Calculated properties

Compound; Space group; Case; Functional; Remark; Calculated energy band gap [eV]; lab value
lanthanum lutetium oxide (LaLuO3); P6_3/mmc; -; HSE06; -; 4.72; LaLuO3 (perovskite, Pnma): optical gap = 5.6 eV
Be4Te3Se; Amm2; -; GW (G0W0 from HSE06); -; 3.08; -
CoNiAg4; P4/mmm; -; HSE06; -; 0.00; -
B3P2Bi; P3m1; using the B3P2Sb cell parameters; HSEsol; -; 0.00; -
ZrHfRu; I4mm; -; AM05; -; 0.00; -
Co3Ni2Cu; P4/mmm; -; PBEsol+SOC; -; 0.00; -
AlGaHgS3Se; P1; -2% equibiaxial strain in (010); HISS; -; 2.97; -
ordered Cd0.25Zn0.75O; R3m; pressure: 3 GPa; mBEEF; -; 0.76; Cd0.25Zn0.75O (alloy, P63mc): band gap = 2.46 eV (film, near-band-edge luminescence)
Al4RhCu3; Cmmm; -; HISS; -; 0.00; -
Ru3W5; Pm; -; SG4; -; 0.00; -
NbHfC2; P-6m2; -; HISS; -; 0.00; -
PdKO6Br; P312; -; evGW0@PBEsol; -; 3.46; -
Ga6InP7; R3m; -1% equibiaxial strain in (0001); DSH+SOC; -; 1.91; -
CdCa4SrSe6; C2/m; -; SCAN; -; 2.47; -
PbCdGeO4; Pmc2_1; +0.8% equibiaxial strain in (100); HSE06; doubtful; 0.31; -
WMo2N6; C222; -; BEEF-vdW; -; 0.52; -
AlScCO; R-3m; -; LDA; -; 0.27; -
AlIn2P2As; P3m1; -; r²SCAN+D3(BJ); -; 1.45; -
AuRbKBr3Cl; Pm; -; HISS; -; 0.00; -
cesium hexafluoroosmate(V) (CsOsF6); R-3m; -; HISS; -; 4.84; -
Sn2Ca6NF; Fm-3m; -; B3PW91; -; 0.99; -
manganese(II) oxide (MnO); Cmc2_1; -; HSE06; doubtful: it relaxed to a cell whose proportions differ from the given one's by over 8%; 1.95; MnO (Fm-3m): band gap = 3.6 eV
CuCaSi3; I4mm; -; HSE06; -; 0.00; -
Zn6SeTe3S2; C2; -; HSE06; -; 0.00; -
Mg2CaSb2; P-3m1; +3% equibiaxial strain in (0001), other strain components zero; PBEsol; -; 0.53; -
chalcopyrite CuBS2; -; -; WC; -; 1.64; optical gap = 3.61 eV (at an unstated temperature, by diffuse reflectance, on a powder)
Ti3WTa2; Amm2; -; rVV10; -; 0.00; -
Pb2MgBr5Cl; Cm; -; SCAN+rVV10; -; 3.29; -
RuWVTa; P4mm; uniaxial strain ε = -1.5% along [110]; rev-vdW-DF2; -; 0.00; -
Mg2PtSrSi; I4mm; -; PBEsol; -; 0.00; -
SrCaBr2; R-3m; -1.5% uniaxial strain along [1-100]; r2SCAN; -; 0.00; -
barium hexafluorogermanate (BaGeF6); R-3m; -; DSH; -; 12.35; -